Simulation summary

DFT (PBEsol) run on rhombohedral B4PAsSb2 (R3m), uniaxially strained by -1% along [11-20] finished: calculated Eg^dir = 1.238 eV
hybrid DFT (HSE06) run on BaIn2O4 (I41/amd) finished: calculated Eg^dir = 3.275 eV, Voigt–Reuss–Hill shear modulus = 28.37 GPa, polycrystalline Young's modulus (Hill) = 79.04 GPa, Poisson's ratio (Hill) = 0.393, longitudinal wave speed cL in a polycrystal = 5.016 km/s, vt (polycrystal) = 2.105 km/s; vs expt.: BaIn2O4 (monoclinic, P21/c): band gap 2.8 eV (powder, diffuse reflectance)
hybrid DFT (HSE06) run on Ba3Lu2O6 (I4/mmm) finished: calculated Eg^dir = 3.888 eV
DFT (LDA) run on orthorhombic BeZnTe2 (Pmn21) finished: calculated Eg^dir = 1.837 eV
vdW-DF-C09 run on tetragonal Cs2Na2Mg4As3P (I4mm), under 2 GPa pressure finished: calculated Eg^dir = 1.007 eV
hybrid DFT (HSE06) run on tetragonal Cs2TlVSe4 (I-42m), uniaxial [110] strain of -2.25%, laterally clamped finished: calculated Eg^dir = 2.575 eV
DFT (PBEsol) run on trigonal CaMg2As2 (P-3m1) finished: calculated Eg^dir = 1.575 eV
M08-SO run on rhombohedral InAlS3 (R3m), biaxially strained by +2.25% in the (0001) plane finished: calculated Eg^dir = 4.937 eV
hybrid DFT (HSE06) run on monoclinic MgZn3Se4 (Pm) finished: calculated Eg^dir = 2.640 eV, hole effective mass mh* harmonically averaged over directions = 0.364 m₀
r²SCAN+D3(BJ) run on trigonal Sn3S2Se4 (P-3m1), +4.5% (0001) biaxial strain, out-of-plane dimension fixed finished: calculated Eg^dir = 0.868 eV
CAM-B3LYP run on Ga3PSb2 (Pmm2) finished: calculated Eg^dir = 2.930 eV
SCAN+rVV10 run on Li3PSe4 (P-43m), on the lattice of Li3PS4 finished: calculated Eg^dir = 2.140 eV